DFT results

ZnInAlO₄ in Imma | r2SCAN | lattice parameter a 5.903 Å | length of lattice vector b 6.120 Å | cell parameter along the c axis 8.571 Å | D_calc 5.816 g/cm³ | ⟨d_NN⟩ 1.970 Å | shortest bond length from O to its first coordination sphere 1.912 Å
γ-silver sulfide iodide | r2SCAN | lattice parameter a 6.915 Å | cell parameter along the c axis 8.541 Å | D_calc 6.796 g/cm³ | ⟨d_NN⟩ 2.639 Å [lab value: a = 6.883, c = 8.43 Å (diffraction); Ag3SI (β, Pm-3m): density = 6.86 g/cm³ (single crystal, measured density)]
CdCl2-type nickel iodide in R-3m | rev-vdW-DF2 | lattice parameter a 3.921 Å | cell parameter along the c axis 18.94 Å | D_calc 6.172 g/cm³ | ⟨d_NN⟩ 2.719 Å [lab value: a = 3.892 Å (CdCl2 type), density = 5.834 g/cm³ (hexagonal)]
TaPbS₂ in P6₃/mmc | PBE | lattice parameter a 3.372 Å | cell parameter along the c axis 18.00 Å | D_calc 8.476 g/cm³ | ⟨d_NN⟩ 2.603 Å | shortest bond length from S to its first coordination sphere 2.486 Å | longest S bond length in the first coordination shell 2.486 Å [lab value: a = 3.3 Å (hexagonal)]
Cd₂AsCl in P3m1, 3 GPa | PBEsol | lattice parameter a 4.560 Å | cell parameter along the c axis 5.482 Å | D_calc 5.640 g/cm³ | ⟨d_NN⟩ 2.632 Å | shortest bond length from Cl to its first coordination sphere 2.632 Å | longest Cl bond length in the first coordination shell 2.740 Å
CaCrCl₅ in C2/c, spin-polarized, FM | PBEsol | lattice parameter a 10.58 Å | length of lattice vector b 7.595 Å | cell parameter along the c axis 9.043 Å | D_calc 2.675 g/cm³ | ⟨d_NN⟩ 2.367 Å | lattice angle β of the conventional cell 113.0 deg
SrHfCu₈Ge₂ in Cmmm | PBEsol | lattice parameter a 4.939 Å | length of lattice vector b 8.656 Å | cell parameter along the c axis 8.195 Å | D_calc 8.719 g/cm³ | ⟨d_NN⟩ 2.536 Å | shortest bond length from Sr to its first coordination sphere 2.862 Å
MgSnO₂ in P2₁/m | PBEsol | lattice parameter a 4.980 Å | length of lattice vector b 3.508 Å | cell parameter along the c axis 7.463 Å | D_calc 4.577 g/cm³ | ⟨d_NN⟩ 2.036 Å | lattice angle β of the conventional cell 103.1 deg
ordered GaSe₀.₁₂₅S₀.₈₇₅ in P3m1, 2 GPa | PBE+D3(BJ) | lattice parameter a 3.572 Å | cell parameter along the c axis 30.04 Å | D_calc 4.307 g/cm³ | ⟨d_NN⟩ 2.341 Å | shortest bond length from Ga to its first coordination sphere 2.330 Å | longest Ga bond length in the first coordination shell 2.428 Å
Mn₃PtNi₈ in P4/mmm | PBE | lattice parameter a 3.630 Å | cell parameter along the c axis 10.77 Å | D_calc 9.704 g/cm³ | ⟨d_NN⟩ 2.527 Å | shortest bond length from Ni to its first coordination sphere 2.519 Å | longest Ni bond length in the first coordination shell 2.621 Å
ScCoGe in Pnma | PBE | lattice parameter a 6.503 Å | length of lattice vector b 4.069 Å | cell parameter along the c axis 7.012 Å [lab value: a = 6.482 Å (Guinier powder X-ray diffraction, on the paper's own axes)]
In₃Ga₂AlN₆ in P3m1 | PBE | lattice parameter a 3.379 Å | cell parameter along the c axis 16.62 Å | D_calc 6.012 g/cm³ | ⟨d_NN⟩ 2.011 Å